First-principles data

We ran r2SCAN on Pd8Zr33N30 in I4/mmm and found that its volume per atom is 13 Å³ per atom.
We ran r2SCAN+rVV10 on Nb2In2C in P-3m1 and found that its volume per atom is 17 Å³ per atom.
When La₄Ni₃Os intermetallic in Pmm2, no. 25 is calculated with r2SCAN, the volume per atom is 23 Å³ per atom.
As measured, NiSb (P63/mmc) has a volume of 17.28 Å³/atom (diffraction). We ran r2SCAN on breithauptite (NiSb) and found that its volume per atom is 17 Å³ per atom.
We ran r2SCAN on Ca₂Pd₂Ga intermetallic in C2/c, no. 15 and found that its volume per atom is 21 Å³ per atom.
We ran r2SCAN on AsO₁₀Ta₃ in P1, no. 1 and found that its volume per atom is 11 Å³ per atom.
We ran r2SCAN on WMo6Be6B8 in P63/m and found that its volume per atom is 9 Å³ per atom.
When AlB₂ (aluminum boride) in P6/mmm, no. 191 is calculated with PBEsol, the volume per atom is 8 Å³ per atom.
We ran HSE06 on Ag₂BeO₄Si in Pca2₁, no. 29 and found that its volume per atom is 11 Å³ per atom.
We ran PBEsol on VRe₄B₃ (vanadium rhenium boride) in I4/mcm, no. 140 and found that its volume per atom is 11 Å³ per atom.
We ran r2SCAN on TiCo₃Al₂ intermetallic in P-3m1, no. 164 and found that its volume per atom is 12 Å³ per atom.
Measurements on GeTe (Fm-3m) find a volume of 27.27 Å³/atom (diffraction). When alpha-GeTe in R3m is calculated with rev-vdW-DF2, the volume per atom is 28 Å³ per atom.
Measurements on LaMnO3 (Pnma) find a volume of 12.12 Å³/atom (diffraction). We ran HSE06 on LaMnO3 in Pnma and found that its volume per atom is 12 Å³ per atom.
When AgAuGeRaS₄ in P2₁2₁2, no. 18 is calculated with r2SCAN, the volume per atom is 25 Å³ per atom.
We ran r2SCAN on BaHo3(OH)10F·H2O in P1 and found that its volume per atom is 9 Å³ per atom.
When La₃Bi₂Ga₃O₁₂ (lanthanum bismuth gallium oxide) in P1, no. 1 is calculated with r2SCAN, the volume per atom is 14 Å³ per atom.
When PtSnTe (platinum tin telluride) in Pca2₁, no. 29 is calculated with r2SCAN, the volume per atom is 23 Å³ per atom.
We ran r2SCAN on LaNiIn2 in Cmcm and found that its volume per atom is 23 Å³ per atom.
We ran r2SCAN+rVV10 on TiGe2F8 in Pc and found that its volume per atom is 14 Å³ per atom.
When O₆RuSi₂ in P4₂/mnm, no. 136 is calculated with r2SCAN, the volume per atom is 9 Å³ per atom.
We ran r2SCAN on Pb₃ZnTi₄O₁₂ (lead zinc titanium oxide) in R3, no. 146 and found that its volume per atom is 12 Å³ per atom.
When Li₇BiS₂ (lithium bismuth sulfide) in Pnma, no. 62 is calculated with r2SCAN+rVV10, the volume per atom is 17 Å³ per atom.
We ran r2SCAN+rVV10 on Al₂AsSb in P-4m2, no. 115 and found that its volume per atom is 26 Å³ per atom.
We ran r2SCAN on Rh3GaAs in P4/nmm and found that its volume per atom is 15 Å³ per atom.